Simulation summary

Al2PAs (space group R-3m); r²SCAN (remark: doubtful: it includes the strain energy of another functional's geometry); E_form -0.3 eV/atom
Pd3Pt3SiGe2 (space group Pm); PBE; near-Fermi-level density of states (DOS, window half-width ≈ 0.4 eV) 0.210 states/eV per atom
MnSe (space group P63/mmc), (10-10) surface, 6.5 Å film; LDA (remark: not the ground state; doubtful: it includes the strain energy of another functional's geometry); surface energy γ 0.8 J/m^2
β-GaS (space group P63/mmc); PBE+D3(BJ); volume 21 A^3/atom [experiment: volume = 21.57 Å³/atom (diffraction)]
(100) PtPdGe2 surface (space group Pmn21), 3.7 Å film; r²SCAN; surface energy γ 0.9 J/m^2
(010) LiCaN surface (space group Pnma), 3.6 Å film; r²SCAN; E_vac − E_CBM 2.0 eV
(110) B20 NiSi surface (space group P213), 9.5 Å film; LDA (remark: doubtful: it includes the strain energy of another functional's geometry); surface energy γ 1.3 J/m^2
(11-20) rhombohedral NiS surface, 4.7 Å film; PBEsol; mean NN distance 2.186 Å; slab thickness between the outermost nuclei 3.312 Å; separation of the closest pair of atoms 2.184 Å
(001) scheelite LaNbO4 surface, 5.7 Å film; PBE0@PBE; computed band-gap energy 7.0 eV [experiment: bulk LaNbO4 (monoclinic fergusonite, C2/c): band gap = 4.35 eV (powder, UV-vis diffuse reflectance)]
(010) Pt2Mo-type VNi2 surface, 7.1 Å film; PBE; WF 4.5 eV
NaC (space group I41/acd); PBE0@PBE; computed smallest valence-to-conduction band gap at the same k-point 5.487 eV
rock-salt ScS (space group Fm-3m); PBEsol; volume 17 A^3/atom [experiment: volume = 17.23 Å³/atom (diffraction)]
(001) BaPtSi surface (space group P213), 13.3 Å film; PBEsol; near-Fermi-level density of states (DOS, window half-width ≈ 0.2 eV) 0.449 states/eV per atom
Li6GeMoO8 (space group P2), F_O center (next to 5 Li and 1 Mo), 12.5% F; PBE (remark: doubtful); maximum local spin moment 0.416 μ_B
(110) C1b MnPtSb surface, 6.5 Å film; PBEsol; surface energy γ 1.2 J/m^2
(110) antifluorite Na2Se surface, 19.3 Å film; PBEsol; computed band-gap energy 1.9 eV
(11-20) ordered In0.6Ga0.2Al0.2Sb surface (space group R3m), 9.0 Å film; r²SCAN; mean NN distance 2.737 Å; slab thickness between the outermost nuclei 7.675 Å; separation of the closest pair of atoms 2.638 Å
SrMgCuSb2 (space group P3m1), Si_Sb center (next to 1 Cu and 3 Mg), 1 in 12; PBEsol; length of lattice vector a 4.415 Å; length of lattice vector c 7.837 Å; average distance from the dopant site to its 4 nearest neighbors 2.546 Å; relative change in mean atomic volume -1.407 %
ordered Mg0.25Cd0.25Zn0.5S (space group P3m1), V_Cd[0] center, under +1.5% of biaxial strain in the (0001) plane, 32-atom cell; PBEsol (remark: doubtful: the moment doesn't fit the electron count, so bands are partly filled on this k-mesh); total magnetization of the cell 0.710 μ_B; maximum local spin moment 0.121 μ_B
r-BN (space group R3m), sheet, 2 layers; rVV10 (remark: doubtful); electron band mass 0.93 m_e
(11-20) hexagonal MoP surface, 6.4 Å film; PET-OMat-S (machine-learned potential); surface energy γ 2.3 J/m^2
(010) AlBN2 surface (space group Pmc21), 20.1 Å film; PBE; surface energy γ 2.7 J/m^2
Sn2Si2Ge3C (space group R3m); r²SCAN (remark: doubtful: it includes the strain energy of another functional's geometry); E_form 0.3 eV/atom
antifluorite Mg2Pb, Al_Pb center, 12.5% Al; PBE; near-Fermi-level density of states (DOS, window half-width ≈ 0.4 eV) 0.197 states/eV per atom
(010) Ga5AlP6 surface (space group Cm), 11.5 Å film; HSE06@PBE; computed band-gap energy 1.8 eV
(110) BaPbSO6 surface (space group F-43m), 8.8 Å film; optB86b-vdW (remark: doubtful: the cell's symmetry or starting geometry may have kept it from a lower structure); WF 5.8 eV
Cs2AgInCl4F2 (space group I4/mmm); r²SCAN; volume 26 A^3/atom
NiClBr (space group R3m), 2D sheet, 1 layer; LDA; E_form -0.7 eV/atom
CuGaSTe (space group R3m), (11-20) surface, 7.9 Å film; PBEsol; E_vac − E_CBM 4.1 eV
ordered Si1.5Ge1.5N4 (space group Pm); PBEsol; length of lattice vector a 7.815 Å; length of lattice vector b 2.995 Å; length of lattice vector c 7.845 Å; conventional-cell β 119.7 deg
TaGa2Al, slab cut parallel to the (100) plane, about 8 Å thick, with Sn for the outermost Al; optB86b-vdW; near-Fermi-level density of states (DOS, window half-width ≈ 0.2 eV) 0.366 states/eV per atom
(010) CdZn2SSe2 surface (space group Cm), 6.1 Å film; HSE06@PBE; valence band maximum below the vacuum level 6.4 eV